Calculated properties

wurtzite boron arsenide
functional: GFN1-xTB (tight binding)
C33: 406.5 GPa
C44: 108.7 GPa

SiSSe (P3m1)
functional: optB88-vdW
C33: 37.14 GPa
C44: 10.28 GPa

ordered PbS0.5Se0.5 (R-3m)
functional: PBE
C33: 74.38 GPa
C44: 41.50 GPa
νH: 0.259
polycrystalline longitudinal sound velocity: 3.392 km/s
vt (polycrystal): 1.935 km/s
Debye temperature from elastic wave velocities: 209.5 K

Sn2Zn2Se3Te (P4/mmm)
functional: LDA
C33: 130.2 GPa
C44: 20.80 GPa
νH: 0.293
polycrystalline longitudinal sound velocity: 4.048 km/s
vt (polycrystal): 2.189 km/s
Debye temperature from elastic wave velocities: 255.9 K

Bi2Te3 (R-3m)
functional: PBE+D3(BJ)
C33: 50.65 GPa
C44: 35.38 GPa
νH: 0.246
observed: C33 = 47.7 GPa (280 K, ultrasound), C44 = 25 GPa (Brillouin scattering near the c axis)

MoNbS4 (P-6m2)
functional: rVV10
C33: 60.21 GPa
C44: 9.03 GPa
νH: 0.282

wurtzite CuI (P63mc)
functional: GFN1-xTB (tight binding)
C33: 90.55 GPa
C44: 15.01 GPa
νH: 0.351
polycrystalline longitudinal sound velocity: 3.806 km/s
vt (polycrystal): 1.823 km/s
Debye temperature from elastic wave velocities: 197.1 K
observed: CuI (F-43m): Debye temperature = 165 K (from elastic constants, from the elastic constants measured by Hanson et al.); CuI (zincblende, F-43m): longitudinal speed of sound = 2.797 km/s (single crystal, 300 K, Hill average of single-crystal constants, ultrasonic pulse)

BaCaSn2O6 (P4/mmm)
functional: PBEsol
C33: 302.5 GPa
C44: 72.74 GPa
νH: 0.264
polycrystalline longitudinal sound velocity: 6.590 km/s
vt (polycrystal): 3.731 km/s
Debye temperature from elastic wave velocities: 519.1 K

CuAu-ordered InGaP2 (P-4m2)
functional: PBE
C33: 104.5 GPa
C44: 50.16 GPa
νH: 0.255
empirically estimated Vickers hardness: 5.912 GPa
polycrystalline longitudinal sound velocity: 5.233 km/s
vt (polycrystal): 3.001 km/s

Au2In (I4/mmm)
functional: PBEsol
C33: 236.9 GPa
C44: 22.23 GPa
νH: 0.422
polycrystalline longitudinal sound velocity: 3.049 km/s
vt (polycrystal): 1.123 km/s
Debye temperature from elastic wave velocities: 142.9 K

wurtzite CdSe (P63mc)
functional: r2SCAN
C33: 82.35 GPa
C44: 12.93 GPa
νH: 0.368
polycrystalline longitudinal sound velocity: 3.616 km/s
vt (polycrystal): 1.651 km/s
Debye temperature from elastic wave velocities: 180.3 K
observed: C33 = 81.7 GPa (hexagonal, 298 K, ultrasound), C44 = 13.17 GPa (hexagonal), Poisson's ratio = 0.37, longitudinal speed of sound = 3.57 km/s (single crystal, low temperature, resonant Brillouin scattering), transverse speed of sound = 1.59 km/s, Debye temperature = 181 K

ScNbB4 (P6/mmm)
functional: WC
C33: 440.9 GPa
C44: 246.4 GPa
νH: 0.129
polycrystalline longitudinal sound velocity: 10.38 km/s
vt (polycrystal): 6.772 km/s
Debye temperature from elastic wave velocities: 1047 K

BaCa2PAs (P4mm)
functional: PBE
C33: 39.27 GPa
C44: 3.85 GPa
νH: 0.350
polycrystalline longitudinal sound velocity: 3.710 km/s
vt (polycrystal): 1.782 km/s
Debye temperature from elastic wave velocities: 179.4 K

Al3P2Sb (P3m1)
functional: r2SCAN
C33: 155.8 GPa
C44: 37.56 GPa
νH: 0.257
empirically estimated Vickers hardness: 6.572 GPa
polycrystalline longitudinal sound velocity: 6.499 km/s
vt (polycrystal): 3.717 km/s

purple plague (AuAl2) (P-3m1)
functional: PBEsol
C33: 253.2 GPa
C44: 75.82 GPa
νH: 0.307
polycrystalline longitudinal sound velocity: 4.410 km/s
vt (polycrystal): 2.327 km/s
Debye temperature from elastic wave velocities: 303.1 K
observed: AuAl2 (Fm-3m): Debye temperature = 192 K (from 197Au recoil-free fraction, Mössbauer recoil-free fraction)

CdI2-type hafnium disulfide
functional: PBE+D3(BJ)
C33: 44.52 GPa
C44: 12.58 GPa
νH: 0.209